Simulation summary

compound & symmetry & case & method & remark & result & lab value \\
\hline
Mo2V5 & I4/mmm & pressurized to 5 GPa & r2SCAN meta-GGA & - & a-axis lattice constant 3.015 Å; lattice parameter c 20.88 Å; volumetric mass density 7.818 g cm⁻³; ⟨d_NN⟩ 2.594 Å; shortest bond length from Mo to its first coordination sphere 2.607 Å; longest Mo–neighbour distance in the first coordination sphere 2.624 Å & - \\
NiAlW2 & Pmm2 & - & HSE06 hybrid DFT & - & electronic density of states near the Fermi level (within about 0.2 eV) 0.664 states/eV per atom; ⟨v_F⟩ 3.033 10⁵ m/s & - \\
SrMg3SnN4 & Cm & +2.25% biaxial strain in the (001) plane & r²SCAN+rVV10 & - & E_strained − E_unstrained 7.112 meV per atom; average of the two in-plane principal stresses (tension taken as positive) 3.420 GPa & - \\
Zn3BeSSe3 & P3m1 & - & r2SCAN meta-GGA & - & formation enthalpy -0.9 eV/atom & - \\
SnNaH & Ama2 & - & DFT (PBEsol) & - & softest optical mode frequency at q = 0 (negative if unstable) 42.38 1/cm & - \\
Bi2CuNi & P-3m1 & - & r2SCAN meta-GGA & - & softest optical mode frequency at q = 0 (negative if unstable) 75.42 1/cm & - \\
BiAgCa & F-43m & - & r2SCAN meta-GGA & without LO-TO splitting & highest phonon wavenumber at q = 0 (without LO–TO splitting) 166 1/cm & - \\
BiLiCl6 & P312 & - & PET-MAD-S 1.6 (machine-learned potential) & - & C44 3.53 GPa; ν_H 0.292; polycrystalline longitudinal sound velocity 2.698 km/s; transverse acoustic velocity v_T in polycrystalline form 1.463 km/s; Debye temperature derived from elastic moduli 165.6 K & - \\
Ca3Sr3GeO8 & C2/m & (001) plane strained biaxially by -3% & HSE06 hybrid DFT & - & calculated direct band gap 3.735 eV & - \\
KRb2TlCl6 & R-3 & - & DFT (PBEsol) & - & softest optical mode frequency at q = 0 (negative if unstable) 44.81 1/cm; mean electronic dielectric constant ε_∞ 2.831; zero-frequency electronic refractive index (directional average) 1.683; refractive index difference n_e − n_o 0.028 & - \\
AgTeF6 & Fm-3m & (111) plane strained biaxially by +1.6% & vdW-DF-cx & - & V/N 20 Å3/atom & - \\
In2Al3As3Bi2 & R3m & - & HSE06 hybrid DFT & - & V/N 28 Å3/atom & - \\
Mg2CoZn3 & R-3m & - & PET-OMat-S (machine-learned potential) & - & K_0 79 GPa & - \\
Pt3Au2La & Cmmm & - & HSEsol & - & V/N 19 Å3/atom & - \\
MgSb2 & Pna21 & - & DFT (PBEsol) & - & formation enthalpy -0.1 eV/atom & - \\
nickel germanide (NiGe) & P4/nmm & (110) plane strained biaxially by -3% & HSE06 hybrid DFT & - & calculated band gap E_g 0.0 eV & - \\
GaAsS4 & I-4 & - & MACE-MPA-0 (machine-learned potential) & - & V/N 26 Å3/atom & - \\
Zn2SnSiN4 & I-4 & - & DFT (PBEsol) & - & V/N 12 Å3/atom & - \\
SnCuRhTi & F-43m & - & MACE-MPA-0 (machine-learned potential) & doubtful: the cell is unstable against strain in DFT & C11 155.5 GPa; C12 160.9 GPa; C44 72.66 GPa & - \\
ZnCdBe2Te4 & P3m1 & - & HISS+SOC & without LO-TO splitting & highest phonon wavenumber at q = 0 (without LO–TO splitting) 495 1/cm & - \\
AlGaScN3 & I4mm & - & DFT (PBEsol) & - & formation enthalpy -1.1 eV/atom & - \\
S & Cmme & - & r²SCAN+D3(BJ) & - & V/N 24 Å3/atom & S (Fddd): volume = 26.15 Å³/atom (293 K, diffraction) \\
Na4Ni5Pd & Cm & - & DFT (PBEsol) & - & K_0 58 GPa & - \\
YLaRbKTeS3 & Pm & - & evGW@r²SCAN & - & calculated band gap E_g 3.6 eV & - \\